First-principles data

formula  symmetry  system  method  remark  result  measured
cadmium dichloride  -  nanosheet, 180°-twisted bilayer, Cl-on-Cl stacking  LDA  -  binding energy per unit area between the two layers 0.103 J m-2  -
SrNaIn2  Fm-3m  -  revPBE+D3(BJ)  doubtful: it includes the strain energy of another functional's geometry  enthalpy of formation -0.27 eV atom⁻¹  -
tin monocarbide  P6_3mc  -  PBEsol  -  electron effective mass 0.07 m₀  -
BiSbSe2Te  -  nanosheet, bilayer, 0° twist, Se atop Se  PET-MAD-S 1.6+D3(BJ) (machine-learned potential)  -  binding energy per unit area between the two layers 0.175 J m-2  -
Co2Fe2NiPt  P4mm  2:2 superlattice  PBEsol  -  enthalpy of formation 0.01 eV atom⁻¹  -
AsGa2In2Sb3  Pmm2  -  PBEsol  doubtful: it includes the strain energy of another functional's geometry  enthalpy of formation -0.11 eV atom⁻¹  -
zinc-blende aluminium arsenide  -  -  mBJ  -  directional harmonic mean hole mass ⟨1/mh*⟩⁻¹ 0.301 m₀  -
gallium monosulfide  -  nanosheet  HSEsol  -  calculated bandgap 3.29 eV  -
AuCo2Zn  C2/m  -  LDA  -  a 8.576 Å; unit-cell parameter b 2.662 Å; lattice parameter c 4.443 Å; mass per unit volume 12.69 g/cm³; average nearest-neighbor distance 2.503 Å; conventional unit-cell parameter β 101.2 deg  -
S4SeTe3Zr4  Cm  -  SevenNet-0 (machine-learned potential)  -  G_VRH 11.55 GPa; polycrystalline Young's modulus (Hill) 30.06 GPa; maximum zone-centre vibrational frequency of the computational cell 288.0 cm^-1; polycrystalline Poisson's ratio ν (Hill average) 0.302; longitudinal acoustic velocity (polycrystalline average) 2.894 km/s; transverse acoustic velocity vT in polycrystalline form 1.542 km/s  -
tungsten(IV) selenide  -  nanosheet, bilayer, 0° twist, Se atop Se  PBE  -  electron affinity χ 3.50 eV  -
infinite-layer CaCoO2  P4/mmm  -  BLYP  -  enthalpy of formation -2.09 eV atom⁻¹  -
zirconium nitride bromide  -  nanosheet, 2L, parallel, top-layer Br over bottom-layer Zr  PBE+D3(BJ)  -  binding energy per unit area between the two layers 0.302 J m-2  -
C4HfZr3  Cmmm  -  BLYP  -  calculated bandgap 0.00 eV  -
SSe2TeZn4  P3m1  1:1 superlattice  LDA  -  electron effective mass 0.11 m₀  -
cubic barium difluoride  -  -  PBE  -  calculated bandgap 6.64 eV  band gap = 11.0 eV (cubic fluorite)
LaScTa2O8  Cm  -  r2SCAN+D3(BJ)-ATM  -  calculated bandgap 3.92 eV  -
GeSiO4  P21  -  PBE  doubtful: it includes the strain energy of another functional's geometry  enthalpy of formation -2.15 eV atom⁻¹  -
LaYGe4  P6/mmm  2 + 2 superlattice  PBE  -  N(E) within ~0.4 eV of EF 0.528 states/eV per atom  -
C2TaTiVW  Pm  1:1 superlattice  r2SCAN  -  mass per unit volume 10.81 g/cm³; average nearest-neighbor distance 2.098 Å; a 4.765 Å; unit-cell parameter b 3.023 Å; lattice parameter c 5.197 Å; conventional unit-cell parameter β 90.53 deg  -
InTe  -  sheet, two layers, turned 180°, Te over Te  r2SCAN  -  electron affinity χ 3.79 eV  -
Co3Mn  Pmm2  -  PET-OMat-S (machine-learned potential)  -  B0 144 GPa  -
CoMnNi6  Amm2  -  LDA  doubtful: it includes the strain energy of another functional's geometry  enthalpy of formation 0.03 eV atom⁻¹  -
titanium disulphide  -  nanosheet, 180°-twisted bilayer, S-on-S stacking  LDA (VWN)  -  N(E) within ~0.2 eV of EF 0.160 states/eV per atom  -
CuPt-ordered InGaP2  R3m  -  GLLB-SC  -  calculated bandgap 1.23 eV  band gap = 1.85 eV (CuPt-ordered, 298 K, ordered alloy, smallest gap observed)
Al2BiIn2P2Sb  Pc  2:2 superlattice  r2SCAN  -  N(E) within ~0.4 eV of EF 0.168 states/eV per atom  -
NiPdTe4  P2/m  -  PBE  -  N(E) within ~0.4 eV of EF 0.506 states/eV per atom  -
germanium carbide  -  nanosheet, bilayer, parallel stacking, C above a hollow site  rev-vdW-DF2  -  calculated direct band gap 1.597 eV  -
rock-salt scandium(III) nitride  Fm-3m  -  SevenNet-l3i5 (machine-learned potential)  -  G_VRH 139.9 GPa; polycrystalline Young's modulus (Hill) 339.9 GPa; C11 373.7 GPa; C12 110.8 GPa; C44 145.9 GPa; polycrystalline Poisson's ratio ν (Hill average) 0.214  -
hcp zirconium  -  -  r2SCAN  -  cell volume per atom 23.4 Å³ per atom  volume = 23.28 Å³/atom (diffraction)
BAlSbAs  Pm  3 + 3 superlattice  LDA  -  enthalpy of formation 0.18 eV atom⁻¹  -
Ag2La  P6/mmm  -  r2SCAN  -  enthalpy of formation -0.29 eV atom⁻¹  -